DFT results

In5Sb4Bi (Imm2), -0.75% biaxial strain in the (001) plane
functional: PBEsol
lattice parameter a: 4.623 angstrom
unit-cell edge length b: 23.02 angstrom
lattice parameter c: 6.591 angstrom
density: 6.013 g/cm³
mean nearest-neighbor separation: 2.825 angstrom
shortest In–neighbor distance in the first coordination shell: 2.818 angstrom

TaMoSe2Te2 (P-6m2), +2.4% uniaxial strain along [1-100]
functional: rev-vdW-DF2
lattice parameter a: 3.543 angstrom
lattice parameter c: 13.36 angstrom
density: 8.011 g/cm³
mean nearest-neighbor separation: 2.669 angstrom
shortest Mo–neighbor distance in the first coordination shell: 2.723 angstrom
maximum distance from Mo to its first-shell neighbors: 2.740 angstrom

Cu-In compound CuIn4 (C2/m), at 6 GPa
functional: PBEsol
lattice parameter a: 5.743 angstrom
unit-cell edge length b: 3.105 angstrom
lattice parameter c: 11.76 angstrom
density: 8.515 g/cm³
mean nearest-neighbor separation: 2.801 angstrom
shortest Cu–neighbor distance in the first coordination shell: 2.649 angstrom

σ-Ta2Al, at 10 GPa
functional: r2SCAN
lattice parameter a: 9.747 angstrom
lattice parameter c: 5.108 angstrom
density: 13.31 g/cm³
mean nearest-neighbor separation: 2.609 angstrom
shortest Al–neighbor distance in the first coordination shell: 2.629 angstrom
maximum distance from Al to its first-shell neighbors: 3.008 angstrom
experiment: Ta2Al (Nb2Al type, P42/mnm) at ambient pressure: a = 9.828, c = 5.232 Å; Ta2Al (P42/mnm) at ambient pressure: density 12.774 g/cm³ (X-ray)

Ge2BiSb3Te8 (Cm)
functional: rev-vdW-DF2
lattice parameter a: 26.64 angstrom
unit-cell edge length b: 4.296 angstrom
lattice parameter c: 7.501 angstrom
density: 6.766 g/cm³
mean nearest-neighbor separation: 2.994 angstrom
interaxial angle β in the conventional cell: 95.57 deg

Zr8CN7 (C2/m)
functional: PBE
lattice parameter a: 21.36 angstrom
unit-cell edge length b: 3.261 angstrom
lattice parameter c: 5.648 angstrom
density: 7.118 g/cm³
mean nearest-neighbor separation: 2.296 angstrom
interaxial angle β in the conventional cell: 95.01 deg

Li2SrTa2O7 (I4/mmm), +1.5% uniaxial strain along [001]
functional: PBE
lattice parameter a: 3.970 angstrom
lattice parameter c: 18.77 angstrom
density: 6.462 g/cm³
mean nearest-neighbor separation: 2.055 angstrom
shortest O–neighbor distance in the first coordination shell: 1.900 angstrom
maximum distance from O to its first-shell neighbors: 2.129 angstrom
experiment: unstrained Li2SrTa2O7 (I4/mmm): a = 3.95, c = 18.2 Å (diffraction)

Ni2BiVO6 (Cmcm)
functional: PBE+U
lattice parameter a: 7.929 angstrom
unit-cell edge length b: 12.40 angstrom
lattice parameter c: 5.487 angstrom

GeSi7C8 (R3m), -2% uniaxial strain along [0001]
functional: PBE
lattice parameter a: 3.121 angstrom
lattice parameter c: 59.92 angstrom
density: 3.600 g/cm³
mean nearest-neighbor separation: 1.878 angstrom
shortest Ge–neighbor distance in the first coordination shell: 1.928 angstrom
maximum distance from Ge to its first-shell neighbors: 1.973 angstrom

Fe-Co-Ni compound Fe2Co3Ni3 (Pmmm), +1.2% uniaxial strain along [100]
functional: PBE
lattice parameter a: 3.569 angstrom
unit-cell edge length b: 3.554 angstrom
lattice parameter c: 6.996 angstrom
density: 8.693 g/cm³
mean nearest-neighbor separation: 2.485 angstrom
shortest Fe–neighbor distance in the first coordination shell: 2.486 angstrom

V6As5P (P-62m), at 3 GPa
functional: PBEsol
lattice parameter a: 5.488 angstrom
lattice parameter c: 6.479 angstrom
density: 6.987 g/cm³
mean nearest-neighbor separation: 2.409 angstrom
shortest V–neighbor distance in the first coordination shell: 2.378 angstrom
maximum distance from V to its first-shell neighbors: 2.484 angstrom

hafnium zirconium oxide (Hf3ZrO8) (P-4m2)
functional: LDA
lattice parameter a: 3.536 angstrom
lattice parameter c: 10.18 angstrom
density: 9.844 g/cm³
mean nearest-neighbor separation: 2.054 angstrom

YScAl2N4 (Pmm2)
functional: PBE
lattice parameter a: 3.079 angstrom
unit-cell edge length b: 4.592 angstrom
lattice parameter c: 6.189 angstrom
density: 4.627 g/cm³
mean nearest-neighbor separation: 2.112 angstrom
shortest Al–neighbor distance in the first coordination shell: 2.032 angstrom

tungsten molybdenum telluride (WMoTe4) (P-6m2), -0.8% biaxial strain in the (0001) plane
functional: rev-vdW-DF2
lattice parameter a: 3.521 angstrom
lattice parameter c: 14.16 angstrom
density: 8.628 g/cm³
mean nearest-neighbor separation: 2.736 angstrom
shortest Mo–neighbor distance in the first coordination shell: 2.734 angstrom
maximum distance from Mo to its first-shell neighbors: 2.734 angstrom

2H-WTe2 (P63/mmc), +0.75% uniaxial strain along [1-100]
functional: rVV10
lattice parameter a: 3.616 angstrom
lattice parameter c: 14.23 angstrom
density: 9.086 g/cm³
mean nearest-neighbor separation: 2.768 angstrom
shortest Te–neighbor distance in the first coordination shell: 2.768 angstrom
maximum distance from Te to its first-shell neighbors: 2.774 angstrom
experiment: unstrained WTe2 (orthorhombic, Pmn21): density 9.51 g/cm³

platinum palladium nickel germanide (PtPd2NiGe4) (Pm)
functional: PBE
lattice parameter a: 5.692 angstrom
unit-cell edge length b: 3.632 angstrom
lattice parameter c: 6.181 angstrom
density: 9.839 g/cm³
mean nearest-neighbor separation: 2.469 angstrom
interaxial angle β in the conventional cell: 90.03 deg